Simulation summary

formula  symmetry  case  theory  remark  result  measured
NiAl  P4/mmm  on the lattice of TiAl  vdW-DF  -  density of states within about 0.2 eV of the Fermi level 0.703 states/eV per atom; mean Fermi velocity 4.388 10⁵ m/s; largest spin moment on one atom 0.000 μB  -
NiAs-type SnCu  P63/mmc  -  rev-vdW-DF2  -  density of states within about 0.2 eV of the Fermi level 0.473 states/eV per atom  -
NaPCO  R3m  -  PBEsol  -  volume 20.7 Å³/atom  -
AlB2-type molybdenum diboride  -  -  PBEsol  -  volume 8.6 Å³/atom  volume = 8.36 Å³/atom (diffraction)
LaAuGe  P6₃mc  +1.6% strain applied along the [0001] axis  PBEsol  -  volume 23.1 Å³/atom  unstrained LaAuGe (P63mc): volume = 23.45 Å³/atom (diffraction)
ZrVC₂  P4/mmm  lattice fixed to that of TiVC₂  MS2  -  density of states within about 0.2 eV of the Fermi level 0.357 states/eV per atom; mean Fermi velocity 4.924 10⁵ m/s  -
WSi3C4  P3m1  -  PBE  -  energy of formation 0.03 eV/atom  -
CdHgTe₂  R3m  -  Stillinger-Weber (force field)  -  volume 33.8 Å³/atom  -
Zr2NbCN2  I4mm  -  r²SCAN  -  volume 11.9 Å³/atom  -
dizirconium silicide (Zr₂Si)  I4/mcm  -  PBEsol  -  resistivity times mean free path, ρλ (along c) 12.35 10⁻¹⁶ Ω m²  -
YAlN₂  P3m1  -  GW (G₀W₀@PBEsol)  -  calculated band gap 2.71 eV  -
w-boron nitride  -  external pressure of 9 GPa  non-SCC DFTB (tight binding)  -  volume 6.2 Å³/atom  BN (F-43m) at ambient pressure: volume = 5.91 Å³/atom (diffraction)
calcium magnesium nitride (CaMg₂N₂)  P3̄m1  -  r²SCAN  -  lowest optical phonon at the zone centre (negative if imaginary) 188.9 cm⁻¹  -
rock-salt NbC  Fm-3m  at 10 GPa  PBE  -  volume 11.1 Å³/atom  NbC (Fm-3m) at ambient pressure: volume = 11.16 Å³/atom (diffraction)
magnesium germanium nitride (MgGeN₂)  R3̄m  +1.6% strain applied along the [0001] axis  PBEsol  -  volume 9.6 Å³/atom  -
gallium(III) arsenide (GaAs)  -  +2.4% strain applied along the [110] axis  GFN1-xTB (tight binding)  -  volume 24.3 Å³/atom  unstrained GaAs (F-43m): volume = 22.59 Å³/atom (diffraction)
SrRh2  Fd-3m  -  PET-OMAD-S (machine-learned potential)  -  volume 18.4 Å³/atom  -
magnesium germanium phosphide (MgGeP₂)  R3̄m  -  SevenNet-0 (machine-learned potential)  -  volume 17.5 Å³/atom  -
Cu  Fm-3m  +1.6% biaxial strain in the (001) plane  r²SCAN  doubtful  energy relative to the unstrained cell 1.727 meV/atom  -
TaNbMoC2  R3m  -  r²SCAN  -  bulk modulus 285 GPa  -
rocksalt yttrium monoselenide  -  -  PBEsol  without LO-TO splitting  top optical phonon 213 cm-1  -
CsCl-type LuAu  -  -1.5% biaxial strain parallel to (001)  r²SCAN  -  calculated band gap 0.00 eV  unstrained LuAu (CsCl type, Pm-3m): band gap = 0 eV (a metal, no gap)
InAlSb₂  P3m1  -  PBEsol  -  calculated smallest direct gap 0.407 eV  -
hcp scandium  P6₃/mmc  -  PBEsol  -  elastic constant C13 30.02 GPa; elastic constant C33 106.2 GPa; elastic constant C44 32.50 GPa; Poisson's ratio (Hill average) 0.251; longitudinal speed of sound in a polycrystal 5.721 km/s; transverse speed of sound in a polycrystal 3.300 km/s  C13 = 29.4 GPa (α, close-packed hexagonal, single crystal, 300 K), C33 = 107 GPa (single crystal), C44 = 27.5 GPa (single crystal, 300 K), Poisson's ratio = 0.279 (hcp, α, 298 K), longitudinal speed of sound = 5.57 km/s (polycrystal, transducer transit time), transverse speed of sound = 3.07 km/s